DFT results

compound	symmetry	theory	remark	result	measured
Cu3GeO4	R3m	DFT-r2SCAN	the magnetic order is undecided	site magnetic moment (max.) 0.28 μB; μ_0M_s 0.12 T; abs(P(E_F)) 100 %; min(E_non-FM) − E_FM 0.0 meV per magnetic atom	-
L10 FePd	P4/mmm	DFT-r2SCAN	-	site magnetic moment (max.) 3.26 μB; μ_0M_s 1.49 T; abs(P(E_F)) 59 %; min(E_non-FM) − E_FM 88 meV per magnetic atom	ordered moment = 3.01 μB (for Fe, extrapolated from room temperature to 0 K, by neutron diffraction); FePd (L1_0, P4/mmm): saturation magnetisation = 1.382 T (298 K)
potassium dithioferrate (KFeS2)	P2_1/c	DFT-r2SCAN	-	site magnetic moment (max.) 3.32 μB; μ_0M_s 0.00 T; min(E_non-FM) − E_FM -564.4 meV per magnetic atom	KFeS2 (C2/c): ordered moment = 2.43 μB (for Fe)
ZnSc12N13	I4/m	DFT-r2SCAN	-	site magnetic moment (max.) 0.15 μB; μ_0M_s 0.02 T; abs(P(E_F)) 25 %; min(E_non-FM) − E_FM 12 meV per magnetic atom	-
CoMn2O3	Cmc2_1	r²SCAN+U	-	site magnetic moment (max.) 4.01 μB; μ_0M_s 0.00 T; min(E_non-FM) − E_FM -121.1 meV per magnetic atom	-
MnNbO4	P-1	r²SCAN+U	-	site magnetic moment (max.) 3.33 μB; μ_0M_s 0.00 T; min(E_non-FM) − E_FM -17 meV per magnetic atom	-
Co2RhS4	Imma	DFT-r2SCAN	-	site magnetic moment (max.) 2.07 μB; μ_0M_s 0.00 T; min(E_non-FM) − E_FM -107 meV per magnetic atom	-
CrWO4	Cmmm	r²SCANh	-	site magnetic moment (max.) 2.42 μB; μ_0M_s 0.00 T; min(E_non-FM) − E_FM -19 meV per magnetic atom	-
TiTaO4	Cmm2	DFT-r2SCAN	the magnetic order is undecided	site magnetic moment (max.) 0.66 μB; μ_0M_s 0.17 T; abs(P(E_F)) 100 %; min(E_non-FM) − E_FM 1 meV per magnetic atom	-
CsCoMn2O6	C2/m	r²SCAN+U	the magnetic order is undecided	site magnetic moment (max.) 2.66 μB; μ_0M_s 0.47 T; min(E_non-FM) − E_FM 0.0 meV per magnetic atom	-
Cu4VO5	P1	DFT-r2SCAN	-	site magnetic moment (max.) 0.31 μB; μ_0M_s 0.00 T; abs(P(E_F)) 0.00 %; min(E_non-FM) − E_FM -14 meV per magnetic atom	-
BeMo2O4	Ima2	r²SCAN+U	-	site magnetic moment (max.) 1.58 μB; μ_0M_s 0.00 T	-